First-principles data

FeSi2 [P4/mmm], Ru substituting for Fe, 1 in 8 by HSE06 -> density of electronic states g(E) within roughly 0.4 eV on either side of the Fermi level 0.268 states/eV per atom
Cs4RuO4(010) surface [#12], 9.9 Å thick layer by PBEsol -> net spin moment 0.22 μB/atom
marcasite-type ruthenium dinitride by r2SCAN -> cell parameter a 4.068 Å, b 4.887 Å, cell parameter along the c axis 2.709 Å; vs experiment: a = 4.073, b = 4.888, c = 2.707 Å (on the paper's own axes)
cubic spinel germanium(IV) nitride by PET-MAD-S 1.6 (machine-learned potential) -> Vickers hardness predicted by an empirical model 25.64 GPa, v_L (polycrystal) 8.360 km/s, isotropic aggregate V_S 5.078 km/s, Θ_D (elastic) 778.8 K; vs experiment: Vickers hardness = 28 GPa (γ, spinel)
InGa6P7 [#1], Zn_Ga defect (site 2 of 3), 1 of 12 replaced by r2SCAN+SOC (remark: doubtful) -> substitution energy 1.00 eV
Fr3KCl4 [#65] by PBEsol -> ΔE_f -1.91 eV per atom
Zr3Au2Zn4 [#12] by PBEsol -> density of electronic states g(E) within roughly 0.2 eV on either side of the Fermi level 0.577 states/eV per atom, Voigt–Reuss–Hill shear modulus 56.27 GPa, Hill-averaged Young's modulus 147.3 GPa, isotropic Poisson ratio (VRH) 0.308, v_L (polycrystal) 4.474 km/s, isotropic aggregate V_S 2.355 km/s
Ca4MgGa3 [#123] by HSE06 -> density of electronic states g(E) within roughly 0.4 eV on either side of the Fermi level 0.375 states/eV per atom
Cd7ZnSe5Te3 [#156], neutral O_i defect, 48-atom host supercell by HSE06 -> largest atomic shift in the host crystal 0.618 Å
RbHg2InTe4 [I222], neutral Rb interstitial, 32-atom cell by PBEsol -> largest atomic shift in the host crystal 0.469 Å
SrGaAlSe4(101) surface [#125], 9.6 Å thick layer by PBEsol -> calculated energy band gap 1.91 eV
ErTl [Pm-3m] by HSE06 -> density of electronic states g(E) within roughly 0.2 eV on either side of the Fermi level 0.490 states/eV per atom, spin polarization near E_F -1.41 %, largest on-site spin moment 3.131 μ_B
Sr4SiGeO8 [#7] by PBEsol -> calculated energy band gap 4.07 eV
TiCoNiZn [I-4m2] by r2SCAN -> cell parameter a 3.881 Å, cell parameter along the c axis 6.400 Å, crystallographic density D_x 7.955 g/cm^3, ⟨d_NN⟩ 2.515 Å, separation of the closest pair of atoms 2.515 Å
Ti4Co [#87] by r2SCAN -> density of electronic states g(E) within roughly 0.4 eV on either side of the Fermi level 1.207 states/eV per atom
InGaSSe [#156], free-standing 2D crystal, 1 ML by r2SCAN+D3(BJ)-ATM (remark: doubtful) -> conduction band minimum below the vacuum level 4.35 eV
cubic perovskite BaMoO3 [#221] by PBEsol+SOC -> density of electronic states g(E) within roughly 0.4 eV on either side of the Fermi level 0.409 states/eV per atom
WRh2(010) surface [#62], 8.7 Å thick layer by SOGGA (remark: doubtful: it includes the strain energy of another functional's geometry) -> surface formation energy 3.11 J m-2
TiMo2Al2(100) surface [#127], 10.1 Å thick layer by rev-vdW-DF2 -> work function φ 4.39 eV
TaCoAl2 [#123] by r2SCAN -> ΔE_f -0.42 eV per atom
PtPdSn4 [#123], neutral Sn_Pt defect, pure-element reservoirs, 24-atom supercell by HSE06 (remark: doubtful: it includes the strain energy of another functional's geometry) -> formation enthalpy 3.00 eV
Ga3PAsSb [#6] by MS2 -> calculated largest E_g near the Fermi energy 0.364 eV, calculated E_LUMO − E_HOMO 0.364 eV
Ga2Si2O7 [P21/c] by SevenNet-l3i5 (machine-learned potential) -> atomic volume 11.4 Å³ per atom
PtSnTe [#29], neutral Pt_Te defect, pure-element reservoirs, 24-atom supercell by LDA (remark: doubtful: it includes the strain energy of another functional's geometry) -> formation enthalpy 2.30 eV